Simulation summary

[band alignment (HSE06, as a correction to r²SCAN+rVV10)] orthorhombic CdLi₂SiSe₄ in #31, (010) slab, against: water: height of the HSE06 conduction band edge above the water reduction level at pH 7 = 0.78 eV, OER driving force of photogenerated holes at pH 7 from HSE06 = 1.02 eV, limiting overpotential available for splitting neutral water on the most stable crystal face at the HSE06 level = 0.78 eV
[r²SCAN+U] monoclinic TiCrCa₂O₆ in #14: E_f = -3.05 eV atom⁻¹
[HSE06 (on a learned potential's structures, which DFT didn't relax again where its forces were small, with any size correction from that potential's own relaxations, and in HSE06's lattice)] orthorhombic ZnNa₂Se₂ in #72, ion: Zn, by: vacancy, directions: 1: HSE06 migration energy for vacancy-mediated Zn diffusion along the most favorable pathway = 0.93 eV
[r²SCANh] orthorhombic Zn₈CuCa₇O₁₆ in #31: computed E_gap = 2.04 eV
[r2SCAN] tetragonal SnGe₂ in #141, (112) slab: ionization potential (IP) = 4.65 eV
[r²SCAN+rVV10] tetragonal InTa₈Te in #129: computed E_gap = 0.00 eV
[r2SCAN] Co2Ge3 in C2/c: compression modulus = 131 GPa
[r2SCAN] LiSb(PO4)2 in C2/m, (001) surface: E_surf = 0.34 J/m^2
[r²SCAN+rVV10] monoclinic Pb₆S₅ in #12: magnetization M = 0.00 μB per atom
[r2SCAN] ferroelectric KH₂PO₄: computed E_gap = 6.27 eV; vs lab value: KH2PO4 (tetragonal paraelectric, I-42d): band gap 7.6 eV
[r2SCAN] AgMg2AlTe4 in I-4: E_f = -0.74 eV atom⁻¹
[r2SCAN] trigonal W₂ScCsO₈ in #164: crystal density = 4.65 g cm⁻³, decomposition energy ΔEd (compound minus competing phases) = 5 meV per atom, energy of cohesion = 6.32 eV atom⁻¹